Computed values

formula & space group & system & theory & remark & result & experimental value \\
\hline
zinc-blende AlP & - & (001) plane strained biaxially by -1% & PBE+D3 & - & cell volume per atom 20.3 Å³/atom & - \\
inverse perovskite LiBaF$_{3}$ & - & +1% uniaxial strain parallel to [001] & HSE06@PBE & - & calculated direct gap E$_{g}$,dir 8.814 eV & unstrained LiBaF3 (Pm-3m): optical gap = 10.08 eV (single crystal, VUV absorption edge) \\
Rb$_{2}$PtS$_{2}$ (rubidium platinum sulfide) & Immm & - & PBEsol & - & cell volume per atom 25.6 Å³/atom & volume = 26.33 Å³/atom (diffraction) \\
Ag-Cu-In compound Ag$_{2}$CuIn & P-6m2 & - & PBEsol & - & bulk modulus B$_{0}$ 98 GPa & - \\
SrAlSi (strontium aluminum silicide) & P-6m2 & - & PET-OMAD-S (machine-learned potential) & - & formation energy -0.42 eV per atom & - \\
Zr$_{2}$NbCN$_{2}$ & I4mm & - & PBEsol & without LO-TO splitting & highest Γ-point phonon frequency 605 cm⁻¹ & - \\
ScAuC (scandium gold carbide) & P6$_{3}$mc & - & PBEsol & - & Debye temperature from elastic constants 319.1 K & - \\
breithauptite (NiSb) & P6$_{3}$/mmc & at 10 GPa & PBEsol & - & intrinsic resistivity at 300 K 6.8 μΩ-cm & - \\